First-principles data

Calculations on HfTiMn4 (F-43m) with DFT (PBEsol) yield an E_f of -0.24 eV/atom.
Calculations on Mn5(HAsO4)2(AsO4)2·4H2O (C2/c) with r2SCAN+U yield a bulk modulus of 75 GPa.
Calculations on Th2C2Sb (C2/c, #15) with derived from the RPA on the volume (on r2SCAN's orbitals) yield a RPA partial density of Th of 7.06 g/cm³.
With PBEsol+DMFT at 600 K, paramagnetic, we obtain for MnTi3N3 (P4/nmm, #129) (double counting: following, bands: pbesol, kelvin: 600) a gap in the paramagnetic DMFT spectral function of 0.0 eV.
With r2SCAN+U, we obtain for Tm2Cr2O7 (P21, #4) an E_f of -2.95 eV/atom.
Calculations on LiSrLa5Mo2Tc3O18 (P1, #1) with HSE06 hybrid DFT yield a calculated Eg of 1.72 eV.
With r2SCAN meta-GGA, we obtain for Y2Fe3Si4 (Ibam, #72) an E_f of -0.47 eV/atom.
Calculations on Mg3Te2S (P42/mmc) with r2SCAN+rVV10 yield a volume per atom of 36.2 Å³/atom.
When MnSb (P63/mmc) is measured, the volume is 21.57 Å³/atom (diffraction). Calculations on NiAs-type MnSb (P63/mmc) with r2SCAN meta-GGA yield a volume per atom of 21.6 Å³/atom.
Calculations on FeZrF7 (Cmme) with r2SCAN+U+rVV10 yield an E_f of -3.40 eV/atom.
Calculations on Mn2Co3Si (Cmmm, #65) with r2SCAN meta-GGA yield a volume per atom of 11.2 Å³/atom.
Calculations on Cr2MnGaC (P4/mmm, #123) with r2SCAN meta-GGA yield a total magnetic moment per atom of 0.00 μB/atom.
Calculations on K3Na2Sr3Nb4Mo4O24 (P-43m, #215) with r2SCAN meta-GGA yield a modulus of rigidity of 108 GPa and a modulus of elasticity of 274 GPa.
Measurements on BaCeO3 (Pnma) find an optical gap of 4.1 eV (at an unstated temperature, by optical absorption spectroscopy). With HSE06 hybrid DFT, we obtain for rhombohedral barium cerate a calculated Eg of 4.13 eV.
With r2SCAN+U, we obtain for Ni2Ga2O5 (Pmma, #51) a volume per atom of 10.0 Å³/atom.
Calculations on Hf4Pd (I4/mmm, #139) with DFT (PBEsol) yield a total magnetic moment per atom of 0.00 μB/atom.